First-principles data

Formula	Space group	System	Functional	Result	expt.
BaNiSe2O8	R-3	-	LAK	formation energy -1.49 eV per atom	-
U₂TlSe₆	Immm, no. 71	biaxially strained by +3.6% in the (001) plane, cell otherwise fixed	DFT (r2SCAN)	theoretical band gap 0.00 eV	-
Zr₄N₂O₅	I4cm, no. 108	biaxially strained by +2% in the (110) plane, cell otherwise fixed	DFT (r2SCAN)	energy relative to the unstrained cell 14.89 meV/atom; mean in-plane stress, positive in tension 9.495 GPa	-
Zr₂N₂Te	P3̄m1, no. 164	-	DFT (PBEsol)	density of states within about 0.2 eV of the Fermi level 0.138 states/eV per atom; energy relative to the P63/mmc structure 3.94 meV/atom	-
CdZn₄SeTe₄	Cm, no. 8	[0001], [11̄00] shear strain component = +2.4%	DFT (r2SCAN)	mean electron effective mass 0.13 electron masses	-
Nb₂PdS₄	C2/m, no. 12	-	HISS	theoretical band gap 0.00 eV	-
Sr2AlNbO6	Fm-3m	-	hybrid DFT (HSE06)	lattice constant a 5.496 Å; lattice constant c 7.773 Å; density 5.532 g/cm³; mean distance to the nearest neighbour 2.087 Å	a = 7.779 Å (295 K, X-ray powder diffraction)
Zr₂Ag₂Mg₃Sn	Fmmm, no. 69	using the Zr₂Ag₂In₃Sn cell parameters	vdW-DF-cx	density of states within about 0.2 eV of the Fermi level 0.664 states/eV per atom	-
HfWTi₃C₅	R3m, no. 160	pressurized to 2 GPa	DFT (r2SCAN)	volume 10.6 Å³ per atom	-
Au₃AsS₄	I4̄2m, no. 121	-	DFT (PBEsol)	density of states within about 0.2 eV of the Fermi level 0.371 states/eV per atom	-
PbSnSTe	P2₁/m, no. 11	-	PET-OMAD-S (machine-learned potential)	bulk modulus 46 GPa	-
MgCd3Se3Te	P3m1	-	DFT (r2SCAN)	bulk modulus 48 GPa	-